Calculations on γ′-Ni3Al (under 8 GPa) with PBEsol yield a volume of 11 Å³/atom. Calculations on PtP2 [C2/c, No. 15] with PBE yield a density of 8.309 g/cm³, a mean distance to the nearest neighbour of 2.272 Å, a lattice constant a of 7.045 Å, a lattice constant b of 5.861 Å, a lattice constant c of 5.860 Å and a β of the conventional cell of 121.9 °. Experiment gives PtP2 (pyrite, Pa-3) a density of 9.25 g/cm³. Calculations on AsI3 [R-3, No. 148] with GLLB-SC yield a mean electron effective mass of 0.67 m_e. Calculations on InGaNSb [P3m1, No. 156] with PBEsol yield a theoretical band gap of 0.0 eV. Calculations on Hf5Al2C3 [R-3m, No. 166] with PBE yield a formation energy of -0.8 eV/atom. With HSEsol, we obtain for a sheet of HfSnS4 a theoretical band gap of 1.1 eV. Calculations on NiSi2 [Fm-3m] (-1.5% uniaxial strain along [001]) with PET-OMAD-S (machine-learned potential) yield a lowest optical phonon at the zone centre (negative if imaginary) of 310.9 cm⁻¹. Calculations on Ni5Pd3 [I4/mmm] (-1% biaxial strain in the (001) plane) with PBE yield a lattice constant a of 5.245 Å, a lattice constant c of 7.345 Å, a density of 10.07 g/cm³, a mean distance to the nearest neighbour of 2.610 Å, a shortest distance from Pd to its first shell of neighbours of 2.610 Å and a longest distance from Pd to its first shell of neighbours of 2.623 Å. With PET-MAD-S 1.6 (machine-learned potential), we obtain for Sc2O3 [P-3m1] (+3.6% uniaxial strain along [11-20]) a volume of 11 Å³/atom. In experiments on unstrained Sc2O3 (Ia-3), the volume is 11.92 Å³/atom (diffraction). Calculations on NbTe2 [Pa-3, No. 205] with LDA (remark: doubtful: it includes the strain energy of another functional's geometry) yield an energy relative to the octahedral (1T) structure of 382.1 meV/atom. With optB88-vdW, we obtain for TcN [P63/mmc] a volume of 10 Å³/atom. Calculations on ZrSSe [P3m1, No. 156] with PET-OMAD-S+D3(BJ) (machine-learned potential) yield a volume of 22 Å³/atom.